Calculated properties

Formula & Symmetry & Case & measured & Functional & Remark & Energy of formation [eV per atom] \\
\hline
FePdB (iron palladium boride) & #46 & - & - & DFT-PBE & doubtful: it includes the strain energy of another functional's geometry & 0.0 \\
CdIn$_2$SnO$_6$ (cadmium indium tin oxide) & #187 & - & - & r²SCAN+rVV10 & - & -1.5 \\
W2S3Se & P-3m1 & - & - & PET-OMat-S (machine-learned potential) & doubtful: it includes the strain energy of another functional's geometry & -0.7 \\
rhodium diselenide & #164 & - & - & PET-OMAD-S (machine-learned potential) & doubtful: it includes the strain energy of another functional's geometry & -0.4 \\
GaAl$_2$As$_3$ (gallium aluminum arsenide) & #156 & - & - & DFT-PBEsol & - & -0.4 \\
TiSiC2 & P63mc & - & - & DFT-PBEsol & - & -0.1 \\
Hf$_2$Ti$_2$VN$_5$ (hafnium titanium vanadium nitride) & #160 & - & - & SevenNet-0 (machine-learned potential) & - & -1.6 \\
SnSi$_2$Ge$_3$ & #8 & Cm order with 50% unlike pairs & - & PET-MAD-S 1.6 (machine-learned potential) & - & 0.1 \\
Sc2InGaN4 & Cmmm & - & - & SevenNet-l3i5 (machine-learned potential) & - & -0.9 \\
hafnium titanate & #119 & - & HfTiO4 (orthorhombic alpha-PbO2 type, disordered, Pbcn): formation enthalpy -2034 kJ/mol (powder, 298 K, oxide-melt solution calorimetry with tabulated oxide enthalpies) & DFT-PBE & doubtful: it includes the strain energy of another functional's geometry & -3.3 \\
PbCd$_2$Te$_3$ (lead cadmium telluride) & #44 & - & - & DFT-PBE & - & -0.3 \\
HfSSe & - & sheet & - & DFT (LDA) & doubtful: it includes the strain energy of another functional's geometry & -1.5 \\
NbWV$_2$Si$_4$ (niobium tungsten vanadium silicide) & #25 & - & - & DFT-PBE & doubtful: it includes the strain energy of another functional's geometry & -0.2 \\
orthorhombic silicon disulfide & #72 & - & formation enthalpy -250.6 kJ/mol (298 K) & PBE+D3 & doubtful: it includes the strain energy of another functional's geometry & -0.7 \\
In5Sn7 & I4mm & - & - & PET-MAD-S 1.6 (machine-learned potential) & - & 0.1 \\
TaNbP$_2$ (tantalum niobium phosphide) & #7 & - & - & DFT-PBEsol & - & -1.1 \\